Calculated properties

[DFT-PBEsol] rhombohedral PbSnS2 in R-3m: unit-cell parameter a = 4.116 Å, length of lattice vector c = 20.18 Å, D_calc = 6.562 g cm⁻³, average nearest-neighbor distance ⟨dNN⟩ = 2.895 Å [expt.: PbSnS2 (teallite, Pnma): density 6.48 g/cm³ (from X-ray cell)]
[DFT-PBE] Lu2Mn3B2P4 in Cmmm: unit-cell parameter a = 8.570 Å, b = 9.509 Å, length of lattice vector c = 3.577 Å
[DFT-r2SCAN] tetragonal HfSnO4 in P4/mmm, at a pressure of 12 GPa: unit-cell parameter a = 3.526 Å, length of lattice vector c = 4.988 Å, D_calc = 9.670 g cm⁻³, average nearest-neighbor distance ⟨dNN⟩ = 2.159 Å, shortest Hf nearest-neighbour distance = 2.158 Å, longest Hf–X distance (X = first-shell neighbor) = 2.158 Å
[DFT-PBEsol] rhombohedral GaAl3P3As in R3m, +1% strain applied along the [0001] axis: unit-cell parameter a = 3.891 Å, length of lattice vector c = 38.61 Å, D_calc = 3.135 g cm⁻³, average nearest-neighbor distance ⟨dNN⟩ = 2.384 Å, shortest P nearest-neighbour distance = 2.374 Å, longest P–X distance (X = first-shell neighbor) = 2.381 Å
[DFT-PBE] orthorhombic TbCrB4 in Pbam: unit-cell parameter a = 5.945 Å, b = 11.49 Å, length of lattice vector c = 3.455 Å
[DFT-r2SCAN] galena (PbS) in Fm-3m, at 1 GPa: unit-cell parameter a = 5.942 Å, D_calc = 7.576 g cm⁻³, average nearest-neighbor distance ⟨dNN⟩ = 2.971 Å, shortest Pb nearest-neighbour distance = 2.971 Å, longest Pb–X distance (X = first-shell neighbor) = 2.971 Å, volume change = -1.647 % [expt.: PbS (Fm-3m) at ambient pressure: a = 5.94 Å (295 K, synchrotron X-ray powder diffraction); PbS (galena, Fm-3m) at ambient pressure: density 7.58 g/cm³ (specific gravity)]
[PBE+D3(BJ)] rhombohedral Hf2ZrS6 in R-3, (0001)-plane biaxial strain: +1%: unit-cell parameter a = 6.315 Å, length of lattice vector c = 17.16 Å, D_calc = 5.385 g cm⁻³, average nearest-neighbor distance ⟨dNN⟩ = 2.545 Å, shortest Zr nearest-neighbour distance = 2.565 Å, longest Zr–X distance (X = first-shell neighbor) = 2.565 Å
[DFT-PBEsol] Li2HOI in Pnma: unit-cell parameter a = 10.41 Å, b = 5.556 Å, length of lattice vector c = 6.475 Å, D_calc = 2.800 g cm⁻³, average nearest-neighbor distance ⟨dNN⟩ = 1.680 Å [expt.: a = 10.339, b = 5.567, c = 6.643 Å (diffraction, on the paper's own axes)]
[DFT-PBEsol] orthorhombic PdNiGe2 in Pmn2_1: unit-cell parameter a = 3.518 Å, b = 5.537 Å, length of lattice vector c = 5.979 Å, D_calc = 8.850 g cm⁻³, average nearest-neighbor distance ⟨dNN⟩ = 2.406 Å, shortest Ge nearest-neighbour distance = 2.398 Å
[DFT-PBEsol] orthorhombic Pt3NiSi4 in Cmc2_1, (001)-plane biaxial strain: -1%: unit-cell parameter a = 6.982 Å, b = 11.63 Å, length of lattice vector c = 5.529 Å, D_calc = 11.19 g cm⁻³, average nearest-neighbor distance ⟨dNN⟩ = 2.357 Å, shortest Ni nearest-neighbour distance = 2.331 Å
[DFT-PBE] PdIr3GeSi in Pmma, at 3 GPa: unit-cell parameter a = 5.476 Å, b = 3.888 Å, length of lattice vector c = 8.113 Å, D_calc = 15.07 g cm⁻³, average nearest-neighbor distance ⟨dNN⟩ = 2.492 Å, shortest Ge nearest-neighbour distance = 2.467 Å
[DFT-r2SCAN] orthorhombic ordered W0.5Mo0.5N in Imm2, (010)-plane biaxial strain: -1.6%: unit-cell parameter a = 2.806 Å, b = 11.56 Å, length of lattice vector c = 4.872 Å, D_calc = 12.93 g cm⁻³, average nearest-neighbor distance ⟨dNN⟩ = 2.166 Å, shortest Mo nearest-neighbour distance = 2.176 Å
[PBE+U] Mn3Nb4O13 in Cm: unit-cell parameter a = 12.88 Å, b = 7.525 Å, length of lattice vector c = 7.328 Å, β angle of the conventional unit cell = 120.6 degrees
[DFT-PBE] tetragonal lanthanum copper oxytelluride in P4/nmm: unit-cell parameter a = 4.189 Å, length of lattice vector c = 9.430 Å, D_calc = 6.946 g cm⁻³, average nearest-neighbor distance ⟨dNN⟩ = 2.537 Å, shortest Cu nearest-neighbour distance = 2.668 Å, longest Cu–X distance (X = first-shell neighbor) = 2.962 Å [expt.: a = 4.181, c = 9.342 Å (Rietveld refinement of powder diffraction)]
[DFT-PBE] orthorhombic TaMo5 in Cmmm, (001)-plane biaxial strain: +2%: unit-cell parameter a = 4.599 Å, b = 13.77 Å, length of lattice vector c = 3.145 Å, D_calc = 11.02 g cm⁻³, average nearest-neighbor distance ⟨dNN⟩ = 2.758 Å, shortest Mo nearest-neighbour distance = 2.744 Å
[DFT-PBE] TaNb5N6 in Cm: unit-cell parameter a = 12.28 Å, b = 2.981 Å, length of lattice vector c = 7.596 Å, D_calc = 9.419 g cm⁻³, average nearest-neighbor distance ⟨dNN⟩ = 2.206 Å, β angle of the conventional unit cell = 112.4 degrees
[rev-vdW-DF2] trigonal TiMoSeTe3 in P3m1, -3% strain applied along the [11-20] axis: unit-cell parameter a = 3.558 Å, length of lattice vector c = 13.87 Å, D_calc = 6.771 g cm⁻³, average nearest-neighbor distance ⟨dNN⟩ = 2.681 Å, shortest Se nearest-neighbour distance = 2.564 Å, longest Se–X distance (X = first-shell neighbor) = 2.597 Å
[DFT-PBE] rutile vanadium(IV) oxide in P4_2/mnm, -2.4% strain applied along the [001] axis: unit-cell parameter a = 4.621 Å, length of lattice vector c = 2.774 Å, D_calc = 4.649 g cm⁻³, average nearest-neighbor distance ⟨dNN⟩ = 1.911 Å, shortest O nearest-neighbour distance = 1.911 Å, longest O–X distance (X = first-shell neighbor) = 1.954 Å [expt.: unstrained VO2 (C4 (rutile type), P42/mnm): density 4.65 g/cm³; unstrained VO2 (tetragonal, P42/mnm): a = 4.549 Å]
[DFT-PBEsol] trigonal ordered ZnS0.5Se0.5 in P3m1, -1.5% strain applied along the [0001] axis: unit-cell parameter a = 3.896 Å, length of lattice vector c = 6.284 Å, D_calc = 4.861 g cm⁻³, average nearest-neighbor distance ⟨dNN⟩ = 2.344 Å, shortest Se nearest-neighbour distance = 2.408 Å, longest Se–X distance (X = first-shell neighbor) = 2.432 Å
[PBE+U] orthorhombic Na3Mn2O4 in Fddd: unit-cell parameter a = 5.923 Å, b = 11.26 Å, length of lattice vector c = 15.69 Å
[DFT-PBEsol] KLaSn2O6 in I-42m, -0.75% biaxial strain in the (001) plane: unit-cell parameter a = 5.615 Å, length of lattice vector c = 8.320 Å, D_calc = 6.475 g cm⁻³, average nearest-neighbor distance ⟨dNN⟩ = 2.160 Å, shortest K nearest-neighbour distance = 2.711 Å, longest K–X distance (X = first-shell neighbor) = 3.494 Å
[DFT-PBE] monoclinic ordered GaP0.625As0.375 in Pm: unit-cell parameter a = 6.493 Å, b = 7.891 Å, length of lattice vector c = 6.827 Å, D_calc = 4.450 g cm⁻³, average nearest-neighbor distance ⟨dNN⟩ = 2.399 Å, β angle of the conventional unit cell = 90.00 degrees
[DFT (LDA)] orthorhombic CdHg2Te3 in C222: unit-cell parameter a = 6.446 Å, b = 19.33 Å, length of lattice vector c = 6.444 Å, D_calc = 7.416 g cm⁻³, average nearest-neighbor distance ⟨dNN⟩ = 2.787 Å
[DFT-PBEsol] InGaAlN3 in Imm2: unit-cell parameter a = 3.257 Å, b = 3.259 Å, length of lattice vector c = 13.90 Å, D_calc = 5.705 g cm⁻³, average nearest-neighbor distance ⟨dNN⟩ = 1.964 Å, shortest N nearest-neighbour distance = 1.911 Å
[DFT-r2SCAN] rock salt lanthanum monotelluride in Fm-3m: unit-cell parameter a = 6.491 Å, D_calc = 6.473 g cm⁻³, average nearest-neighbor distance ⟨dNN⟩ = 3.246 Å, minimum distance from La to any other atom = 3.246 Å [expt.: a = 6.42 Å (NaCl structure, X-ray powder diffraction), density 6.68 g/cm³ (cubic, theoretical density)]
[DFT-PBEsol] hexagonal Ti6AlSiC4 in P-6m2, (0001)-plane biaxial strain: -1.5%: unit-cell parameter a = 3.003 Å, length of lattice vector c = 18.17 Å, D_calc = 4.567 g cm⁻³, average nearest-neighbor distance ⟨dNN⟩ = 2.189 Å, shortest Al nearest-neighbour distance = 2.863 Å, longest Al–X distance (X = first-shell neighbor) = 3.003 Å [expt.: unstrained Ti3Si0.5Al0.5C2 (alloy, P63/mmc): density 4.35 g/cm³ (polycrystal, 298 K)]
[PBE+D3(BJ)] Cu6STe5 in Pmm2, +0.5% biaxial strain in the (001) plane: unit-cell parameter a = 3.283 Å, b = 3.930 Å, length of lattice vector c = 19.05 Å, D_calc = 7.101 g cm⁻³, average nearest-neighbor distance ⟨dNN⟩ = 2.513 Å, shortest Cu nearest-neighbour distance = 2.267 Å
[DFT-PBEsol] AgGaSSe in Cc: unit-cell parameter a = 8.172 Å, b = 8.190 Å, length of lattice vector c = 6.710 Å, D_calc = 5.323 g cm⁻³, average nearest-neighbor distance ⟨dNN⟩ = 2.370 Å, β angle of the conventional unit cell = 126.7 degrees
[DFT-r2SCAN] Hf5ZrN6 in P2/m, -1% uniaxial strain along [010]: unit-cell parameter a = 5.563 Å, b = 3.162 Å, length of lattice vector c = 7.869 Å, D_calc = 12.81 g cm⁻³, average nearest-neighbor distance ⟨dNN⟩ = 2.240 Å, shortest N nearest-neighbour distance = 2.212 Å
[DFT-PBEsol] monoclinic TiNbN2 in C2/m, -1.5% strain applied along the [010] axis: unit-cell parameter a = 10.11 Å, b = 2.987 Å, length of lattice vector c = 5.314 Å, D_calc = 7.114 g cm⁻³, average nearest-neighbor distance ⟨dNN⟩ = 2.122 Å, shortest N nearest-neighbour distance = 2.084 Å
[DFT-PBEsol] MnFePtCo in P4mm, -1.5% uniaxial strain along [001]: unit-cell parameter a = 2.851 Å, length of lattice vector c = 6.193 Å, D_calc = 12.03 g cm⁻³, average nearest-neighbor distance ⟨dNN⟩ = 2.489 Å, shortest Pt nearest-neighbour distance = 2.639 Å, longest Pt–X distance (X = first-shell neighbor) = 3.155 Å
[DFT-PBE] orthorhombic Fe3PtPdNi in Amm2, -0.8% strain applied along the [100] axis: unit-cell parameter a = 2.653 Å, b = 7.412 Å, length of lattice vector c = 15.95 Å, D_calc = 11.18 g cm⁻³, average nearest-neighbor distance ⟨dNN⟩ = 2.578 Å, shortest Fe nearest-neighbour distance = 2.528 Å